Computed values

Compound & Space group & System & experiment & Theory & Remark & Result \\
\hline
F2HP & P212121 & -2% (001) biaxial strain & - & PBE0@PBE & - & theoretical smallest valence-to-conduction band gap at the same k-point 4.767 eV \\
Fe2SeTe & P4/nmm & - & - & PBE+D3(BJ) & - & magnetic moment 0.93 μB per atom \\
Rb4NiFe2O6 & C2/m & - & - & r2SCAN & - & max. atomic spin moment m_s 2.730 μB \\
TiMoTe2Se2 & P-6m2 & - & - & r2SCAN+rVV10 & - & DOS near E_F (about ±0.2 eV) 0.438 states/eV per atom \\
rutile tin dioxide & - & - & volume = 11.91 Å³/atom (diffraction) & PBE+SOC & - & volume 12.6 Å3/atom \\
molybdenum ditelluride (MoTe2) & - & two-dimensional crystal & - & PBE & without LO-TO splitting & highest optical phonon frequency at Γ 283 cm⁻¹ \\
Hf2Si4TaTi & Pmm2 & - & - & r2SCAN & - & volume 16.3 Å3/atom \\
In3GaO6 & R3 & -1.2% biaxial strain in the (11-20) plane & - & PET-MAD-S 1.6 (machine-learned potential) & - & E(ε) − E(0) 3.146 meV atom⁻¹; mean in-plane stress σ_∥ (positive = tensile) -3.547 GPa \\
Bi3SbSe6 & - & sheet, +2% uniaxial strain in its plane, at right angles to a shortest lattice vector & - & PBE & - & electron affinity (EA) 4.87 eV \\
titanium(III) oxychloride (TiOCl) & - & two-dimensional crystal & - & PBEsol & - & DOS near E_F (about ±0.2 eV) 0.467 states/eV per atom \\
BaCaO6Ti2 & Pmm2 & - & - & PBEsol & - & a-axis lattice constant 3.887 Å; cell length b 5.568 Å; unit-cell parameter c 5.620 Å; calculated density 5.040 g/cc; mean distance to the closest neighbouring atom 2.024 Å \\
BaSSe & Cc & - & - & MACE-MPA-0 (machine-learned potential) & - & volume 32.7 Å3/atom \\
Ba2PbSnO6 & P4/mmm & +1% biaxial strain in the (001) plane & - & SCAN & - & theoretical energy band gap 0.00 eV \\
NiSn8Sb & C222 & - & - & MACE-MPA-0 (machine-learned potential) & - & volume 26.2 Å3/atom \\
Cd3Sc2O6 & R3m & - & - & SevenNet-0 (machine-learned potential) & - & lowest ω_opt(Γ) (< 0 if imaginary) 32.17 cm⁻¹ \\
O8SiSn3 & Cmmm & (100) in-plane biaxial strain of +3%, no out-of-plane cell relaxation & - & PBE0@PBE & - & theoretical smallest valence-to-conduction band gap at the same k-point 2.886 eV \\